First-principles data

r2SCAN+rVV10 gives CoZnSe₂ (space group R3m) a volume of 21.7 Å³/atom.
r2SCAN+rVV10 gives Cs3Cu3Sb2 (space group R-3m) a volume of 33.7 Å³/atom.
r2SCAN+rVV10 predicts that pyrite-type PtSb2 (space group Pa-3) has a density of 10.71 g/cm³, an energy above competing phases of -199 meV/atom and a cohesive energy of 4.43 eV/atom. Experimentally, it has a density of 10.964 g/cm³ (300 K).
DFT-HSE06 gives HfInCsF₆ (space group P3m1) an energy of formation of -3.26 eV/atom.
DFT-r2SCAN predicts that NaGe₂N₃ (space group Cm) has an electronic permittivity by r2SCAN of 4.76.
r2SCAN+rVV10 predicts that NaKTe (space group Pnma) has a volume of 33.2 Å³/atom. In the lab, it shows a volume of 33.78 Å³/atom (diffraction).
DFT-r2SCAN predicts that Ga₃PSe₃ (space group Cmc2₁) has a net moment of 0.00 μB/atom.
DFT-r2SCAN gives FeLi₂S₂ (space group P2₁/m) a net moment of 0.00 μB/atom.